| Formula | Space group | System | Method | Remark | Result | experiment |
|---|---|---|---|---|---|---|
| Sc3AlN4 | Pmmm | - | DFT (PBEsol) | - | θD^el 926.9 K | - |
| rhombohedral AsIn5N4 | R3m, #160 | - | DFT-LDA | - | crystal density 6.846 g cm⁻³; avg. NN distance rNN 2.183 Å; unit cell dimension a 3.595 Å; unit cell dimension c 45.83 Å; average of the 4 shortest interatomic distances from the N site 2.168 Å | - |
| cubic CoMnS | F-43m, #216 | - | SCAN | - | magnetic moment 1.3 Bohr magnetons per atom | - |
| monoclinic Ba3Cd2Sb4 | C2/m, #12 | +2% uniaxial strain along [010] | DFT (PBE) | - | mean atomic volume 36 A^3/atom | unstrained Ba3Cd2Sb4 (C2/m): volume = 34.31 Å³/atom (120 K, diffraction) |
| tetragonal Ge2TaZr | P4/mmm, #123 | - | DFT (PBEsol) | - | electronic DOS in a window of about ±0.2 eV centered on the Fermi energy 0.512 states/eV per atom; Fermi velocity averaged over the Fermi surface 4.570 10⁵ m/s | - |
| PbS | Fm-3m | on the lattice of PbSe | PET-OMAD-S (machine-learned potential) | - | longitudinal wave velocity of the polycrystalline aggregate 3.075 km/s; transverse acoustic velocity vT in polycrystalline form 1.759 km/s; θD^el 190.7 K | unstrained PbS (Fm-3m): transverse speed of sound = 2.049 km/s (295 K, Voigt-Reuss-Hill average of measured elastic constants); unstrained PbS (NaCl type, Fm-3m): longitudinal speed of sound = 3460 m/s, Debye temperature = 225 K (calorimetric) |
| tetragonal magnesium metatitanate (MgTiO3) | P4mm, #99 | - | rev-vdW-DF2 | without LO-TO splitting | highest Γ-point phonon frequency 805 cm⁻¹ | MgTiO3 (R-3): highest zone-centre phonon = 714 cm⁻¹ (powder, 293 K, Raman spectroscopy) |
| cubic lanthanum trihydride (LaH3) | Fm-3m, #225 | - | r2SCAN meta-GGA | - | unit cell dimension a 5.564 Å; crystal density 5.472 g cm⁻³; avg. NN distance rNN 2.409 Å | a = 5.604 Å (face-centred cubic), density = 5.26 g/cm³ |
| In | P6/mmm | - | DFT-LDA | - | mean atomic volume 26 A^3/atom | In (I4/mmm): volume = 26.02 Å³/atom (diffraction) |
| PtSe2 | - | sheet, on the lattice of HfSe2 | DFT (PBEsol) | - | electron affinity (EA) 4.4 eV | - |
| MoSb2 | Pnnm | on the lattice of CrSb2 | DFT (PBEsol) | - | electronic DOS in a window of about ±0.2 eV centered on the Fermi energy 0.778 states/eV per atom | - |
| monoclinic GeP8Si5 | Cc, #9 | - | DFT (PBEsol) | - | me* 0.41 m0 | - |